DFT results

compound & space group & system & measured & theory & result \\
\hline
orthorhombic CdZnSSe & Pmm2 & Ag$_{Cd}$ center, 1 out of 8 & - & DFT (PBE) & a 4.015 Å; unit-cell edge length b 4.107 Å; lattice constant c 5.924 Å; average distance from the impurity site to the 4 nearest atoms 2.576 Å; change in cell volume per atom -0.675 % \\
Al4Cu2CoIr & Cmm2 & - & - & DFT (PBEsol) & a 5.019 Å; unit-cell edge length b 7.951 Å; lattice constant c 5.100 Å \\
cubic Na$_{3}$AgIn$_{2}$ & Fd-3m & Cd$_{Ag}$ center, 1 out of 4 & - & r2SCAN meta-GGA & a 13.71 Å; average distance from the impurity site to the 6 nearest atoms 3.017 Å; change in cell volume per atom 1.681 % \\
KLiMnO2 & C2/m & - & - & DFT-LDA & a 10.68 Å; unit-cell edge length b 3.335 Å; lattice constant c 8.132 Å \\
CuAlAsI & R3m & - & - & PBE+D3(BJ) & a 3.847 Å; lattice constant c 21.13 Å; density 5.380 g cm⁻³; mean nearest-neighbour (NN) spacing 2.507 Å; mean layer spacing 7.042 Å \\
tetragonal LiTiO$_{2}$ & P4/mmm & N$_{O}$ center (next to 4 Li and 2 Ti), 1 out of 16 & - & DFT (PBE) & a 2.977 Å; lattice constant c 3.966 Å; average distance from the impurity site to the 6 nearest atoms 2.037 Å; change in cell volume per atom 0.210 % \\
monoclinic ZrVSe$_{4}$ & Pc & - & - & DFT (PBEsol) & a 6.238 Å; unit-cell edge length b 6.322 Å; lattice constant c 6.541 Å \\
rhombohedral InGaN$_{2}$ & R3m & Pb$_{Ga}$ center, 1 out of 7 & - & DFT (PBE) & a 3.441 Å; lattice constant c 16.85 Å; average distance from the impurity site to the 4 nearest atoms 2.303 Å; change in cell volume per atom 3.666 % \\
CdHgS2 & R3m & As substituting for S (next to 1 Cd and 3 Hg), 1 in 14 & - & r2SCAN meta-GGA & a 4.182 Å; lattice constant c 20.56 Å; average distance from the impurity site to the 4 nearest atoms 2.562 Å; change in cell volume per atom 0.595 % \\
Si2GeSn & P3m1 & - & - & DFT (PBEsol) & a 4.044 Å; lattice constant c 6.745 Å; density 4.302 g cm⁻³; mean nearest-neighbour (NN) spacing 2.450 Å; minimum pair distance r$_{min}$ (H atoms omitted) 2.401 Å \\
monoclinic W$_{2}$Se$_{3}$S & Cm & - & - & PBE+D3(BJ) & a 11.26 Å; unit-cell edge length b 6.501 Å; lattice constant c 7.345 Å; density 9.116 g cm⁻³; mean nearest-neighbour (NN) spacing 2.470 Å; β (conventional cell) 120.4 ° \\
trigonal WMoSe$_{2}$Te$_{2}$ & P3m1 & As$_{Se}$ center (next to 3 W), dopant: As, 25% & - & rev-vdW-DF2 & a 3.422 Å; lattice constant c 13.47 Å; average distance from the impurity site to the 3 nearest atoms 2.543 Å; change in cell volume per atom -0.655 % \\
tetragonal ThBiSe & P4/nmm & - & - & r2SCAN meta-GGA & a 4.376 Å; lattice constant c 8.873 Å \\
orthorhombic W$_{2}$MoSi$_{6}$ & Fmmm & - & - & DFT (PBEsol) & a 4.523 Å; unit-cell edge length b 7.814 Å; lattice constant c 13.57 Å; density 8.757 g cm⁻³; mean nearest-neighbour (NN) spacing 2.589 Å; smallest interatomic separation 2.582 Å \\
Fe2As & P4/nmm & - & a = 3.634, c = 5.985 Å (Cu2Sb type) & DFT (PBEsol) & a 3.570 Å; lattice constant c 5.779 Å; density 8.413 g cm⁻³; mean nearest-neighbour (NN) spacing 2.361 Å; smallest interatomic separation 2.357 Å \\
tetragonal CsZr$_{2}$As$_{2}$ & I4/mmm & - & - & DFT (PBEsol) & a 4.545 Å; lattice constant c 15.03 Å; density 4.975 g cm⁻³; mean nearest-neighbour (NN) spacing 2.936 Å; smallest interatomic separation 2.676 Å \\
rhombohedral SnPbSeTe & R3m & Ga$_{Sn}$ center, 1 out of 7 & - & rVV10 & a 4.474 Å; lattice constant c 22.02 Å; average distance from the impurity site to the 6 nearest atoms 3.141 Å; change in cell volume per atom -2.547 % \\
orthorhombic ThPd & Pnma & - & a = 7.249, b = 4.571, c = 5.856 Å (diffraction, on the paper's own axes) & r2SCAN meta-GGA & a 7.306 Å; unit-cell edge length b 4.577 Å; lattice constant c 5.842 Å; density 11.51 g cm⁻³; mean nearest-neighbour (NN) spacing 2.990 Å; smallest interatomic separation 2.954 Å \\
trigonal TaNb$_{3}$C$_{2}$ & P3m1 & O$_{C}$ center (next to 3 Nb and 3 Ta), 1 out of 8 & - & DFT (PBE) & a 3.134 Å; lattice constant c 9.911 Å; average distance from the impurity site to the 6 nearest atoms 2.230 Å; change in cell volume per atom -0.356 % \\
orthorhombic Sn$_{3}$GeO$_{8}$ & Cmmm & Sb$_{Sn}$ center (site 1 of 2), 1 out of 6 & - & DFT (PBEsol) & a 6.660 Å; unit-cell edge length b 6.656 Å; lattice constant c 6.320 Å; average distance from the impurity site to the 6 nearest atoms 2.053 Å; change in cell volume per atom 1.649 % \\
YSc4N5 & Immm & Zr substituting for Sc (site 2 of 2), 1 in 12 & - & DFT (PBE) & a 3.245 Å; unit-cell edge length b 4.611 Å; lattice constant c 16.27 Å; average distance from the impurity site to the 6 nearest atoms 2.269 Å; change in cell volume per atom 0.146 % \\
Al$_{2}$GeI$_{2}$ & - & P$_{Ge}$ center in a sheet, 1 out of 7 & - & DFT (PBE) & a 3.922 Å; z$_{max}$ − z$_{min}$ of the atomic positions 6.680 Å; average distance from the impurity site to the 6 nearest atoms 2.549 Å; relative change in area per atom -0.142 % \\
trigonal HfZrS$_{2}$Se$_{2}$ & P-3m1 & Bi$_{Hf}$ center, 1 out of 4 & - & r²SCAN+D3(BJ) & a 3.746 Å; lattice constant c 11.93 Å; average distance from the impurity site to the 6 nearest atoms 2.713 Å; change in cell volume per atom 1.252 % \\
tetragonal Fe$_{2}$Co$_{3}$Ni$_{3}$ & P-4m2 & Al$_{Co}$ center (next to 4 Co, 4 Fe and 4 Ni), dopant: Al, 8.33% & - & DFT (PBEsol) & a 3.522 Å; lattice constant c 6.855 Å; average distance from the impurity site to the 12 nearest atoms 2.503 Å; change in cell volume per atom 0.668 % \\